{"compound": "NiCo3S4", "space_group": "P-3m1", "method": "r2SCAN+rVV10", "mean atomic volume [Å^3/atom]": 13.7}
{"compound": "PtGaTaTe5", "space_group": "C2/m", "method": "r2SCAN+rVV10", "mean atomic volume [Å^3/atom]": 27.5}
{"compound": "Sc2O3", "space_group": "R-3c", "method": "r2SCAN+U", "mean atomic volume [Å^3/atom]": 11.7, "expt.": "Sc2O3 (Ia-3): volume = 11.92 Å³/atom (diffraction)"}
{"compound": "MgBe2H6", "space_group": "P21", "method": "r2SCANh", "mean atomic volume [Å^3/atom]": 8.5}
{"compound": "Zr12O11", "space_group": "Pmm2", "system": "non-spin-polarized", "method": "r2SCAN", "mean atomic volume [Å^3/atom]": 13.4}
{"compound": "Ba2Ti5O9", "space_group": "P4/mmm", "method": "r2SCAN", "mean atomic volume [Å^3/atom]": 12.3}
{"compound": "Zn2NCl", "space_group": "Pna21", "method": "HSE06", "mean atomic volume [Å^3/atom]": 17.5}
{"compound": "Ca2MnAlSi2", "space_group": "P-3m1", "method": "r2SCAN", "mean atomic volume [Å^3/atom]": 22.2}
{"compound": "Sr5P2O2", "space_group": "P42/mbc", "method": "r2SCAN", "mean atomic volume [Å^3/atom]": 24.4}
{"compound": "ordered Ba0.5Ca0.5Be2P2", "space_group": "Cmmm", "method": "r2SCAN", "mean atomic volume [Å^3/atom]": 17.0}
{"compound": "TiV4W3", "space_group": "P-4m2", "method": "r2SCAN", "mean atomic volume [Å^3/atom]": 14.7}
{"compound": "TiB4", "space_group": "P63/mmc", "method": "r2SCAN", "mean atomic volume [Å^3/atom]": 8.3}
{"compound": "Fe8Ni12Al3B6", "space_group": "Fm-3m", "method": "r2SCAN", "mean atomic volume [Å^3/atom]": 10.1}
{"compound": "YCo3B2", "space_group": "P6/mmm", "method": "r2SCAN", "mean atomic volume [Å^3/atom]": 10.8, "expt.": "volume = 11.18 Å³/atom (diffraction)"}
{"compound": "Ti2RhCu2Ge2Si2", "space_group": "Pnma", "method": "r2SCAN", "mean atomic volume [Å^3/atom]": 14.4}
{"compound": "PbHf3O8", "space_group": "P-42m", "method": "r2SCAN", "mean atomic volume [Å^3/atom]": 11.5}
{"compound": "Cu2SiO3", "space_group": "P21", "method": "r2SCAN", "mean atomic volume [Å^3/atom]": 13.1}
{"compound": "YTi4N5", "space_group": "P3", "method": "r2SCAN", "mean atomic volume [Å^3/atom]": 11.0}
{"compound": "CaScCF", "space_group": "P21/m", "method": "r2SCAN", "mean atomic volume [Å^3/atom]": 17.6}
{"compound": "BaY3Si2", "space_group": "Imm2", "method": "r2SCAN", "mean atomic volume [Å^3/atom]": 33.6}
{"compound": "monoclinic CuF2", "method": "r2SCAN", "mean atomic volume [Å^3/atom]": 11.5, "expt.": "volume = 11.57 Å³/atom (diffraction)"}
{"compound": "GaC3", "space_group": "R-3m", "method": "r2SCAN", "mean atomic volume [Å^3/atom]": 9.1}
{"compound": "LaV3O6", "space_group": "P21/c", "method": "r2SCAN+U", "mean atomic volume [Å^3/atom]": 11.6}
{"compound": "CaVO3F", "space_group": "Pcca", "method": "r2SCAN", "mean atomic volume [Å^3/atom]": 12.3}
{"compound": "NbCu4", "space_group": "C2/m", "method": "r2SCAN", "mean atomic volume [Å^3/atom]": 12.9}
{"compound": "Zr3NbOs3Si2", "space_group": "P-62m", "method": "r2SCAN", "mean atomic volume [Å^3/atom]": 16.9}
{"compound": "Pd3C2", "space_group": "C2/m", "method": "r2SCAN", "mean atomic volume [Å^3/atom]": 12.8}
{"compound": "Ir3MoO8", "space_group": "Immm", "method": "r2SCAN", "mean atomic volume [Å^3/atom]": 10.8}
{"compound": "TmFePd6", "space_group": "P4/mmm", "method": "r2SCAN", "mean atomic volume [Å^3/atom]": 15.5}
{"compound": "SrCuAsF7", "space_group": "P63mc", "method": "r2SCAN", "mean atomic volume [Å^3/atom]": 15.7}
{"compound": "Ba2MoSnAs4", "space_group": "Cm", "method": "r2SCAN", "mean atomic volume [Å^3/atom]": 30.4}
{"compound": "In2SbTe5", "space_group": "P-3m1", "method": "r2SCAN+rVV10", "mean atomic volume [Å^3/atom]": 33.8}